DFT results

Compound & Symmetry & System & measured & Method & Remark & Result \\
\hline
trigonal TaSn$_4$S$_{10}$ & P-3m1, trigonal & +0.8% uniaxial strain along [1-100] & - & rVV10 & - & ⟨ε$_⊥$⟩ -0.208 % \\
tetragonal BaPbZr$_2$O$_6$ & P4/mmm, tetragonal & - & - & PBE0@PBE & - & theoretical E$_g$^dir 5.460 eV \\
alpha-beryllium dichloride & - & - & - & DFT (LDA) & without LO-TO splitting & top zone-centre optical mode 700 1/cm \\
hexagonal CrPCl & P-6m2, hexagonal & at 2 GPa & - & DFT (LDA) & - & average DOS within approximately ±0.2 eV of the Fermi level 0.784 states/eV per atom; spin polarization near the Fermi level 57.63 %; largest on-site spin moment 3.686 Bohr magnetons \\
tetragonal YGaN$_2$ & P-4m2, tetragonal & on the lattice of ScGaN2 & - & DFT (PBE) & - & lowest ω$_{opt}$(Γ) (< 0 if imaginary) 154.2 1/cm \\
orthorhombic Hf$_2$Ni$_3$Si$_4$ & Cmce, orthorhombic & +1% biaxial strain in the (001) plane & - & PW91 & - & average DOS within approximately ±0.4 eV of the Fermi level 0.413 states/eV per atom \\
hexagonal LaAg$_2$Al$_3$ & P6/mmm, hexagonal & - & - & DFT (PBE) & - & average DOS within approximately ±0.2 eV of the Fermi level 0.299 states/eV per atom; Voigt–Reuss–Hill shear modulus 50.16 GPa; VRH-averaged elastic modulus E 125.0 GPa; C$_{11}$ 141.1 GPa; C$_{12}$ 48.06 GPa; C$_{13}$ 49.79 GPa \\
InGaAs2 & P3m1 & -2% biaxial strain in the (10-10) plane & - & DFT (PBE) & - & atomic volume 26.0 Å³ per atom \\
hexagonal ordered InGa$_{0.5}$Al$_{0.5}$O$_3$ & P-6m2, hexagonal & - & - & DFT (PBEsol) & - & heat of formation -2.10 eV per atom \\
trigonal B$_3$NP$_2$ & P3m1, trigonal & +0.75% uniaxial strain along [11-20] & - & DFT (PBE) & - & m$_h$* (harmonic average over directions) 0.354 m_e; total energy per atom referenced to zero strain 0.505 meV per atom; uniaxial stress σ (positive in tension) 2.309 GPa \\
PtNi5 & Cmmm & - & - & BLYP & - & average DOS within approximately ±0.2 eV of the Fermi level 1.613 states/eV per atom; spin polarization near the Fermi level -76.86 %; largest on-site spin moment 0.679 Bohr magnetons \\
2H-tungsten(IV) selenide & P6$_3$/mmc, hexagonal & - & band gap = 1.3 eV (2H, time-resolved ARPES) & r2SCAN+D3(BJ)-ATM & - & theoretical bandgap energy 1.17 eV \\